Computed values

1. tetragonal ZrIn2Ga intermetallic [#123]: HSE12s calculated bandgap 0.00 eV
2. orthorhombic Li2H4O2BrI [#25]: HSE calculated bandgap 4.94 eV
3. monoclinic Ca2TaN3 (calcium tantalum nitride) [#15]: EV93 calculated bandgap 1.58 eV
4. monoclinic TlCdFBr2 [#11], biaxial ε_∥ = -0.5%, (001) plane: r²SCAN calculated bandgap 3.71 eV
5. tetragonal CuPS3 [#136], uniaxial [001] strain of +1.2%: r²SCAN calculated bandgap 1.38 eV; vs observed: unstrained CuPS3 (P42/mnm): band gap 2.2 eV (298 K, UV-vis diffuse reflectance)
6. tetragonal LaZnGa2Al4 intermetallic [#123]: HSE calculated bandgap 0.00 eV
7. IrN2 [P21/c], +1.2% biaxial strain in the (010) plane: r²SCAN calculated bandgap 0.40 eV
8. trigonal CrTiSiC3 [#156]: vdW-DF2 calculated bandgap 0.00 eV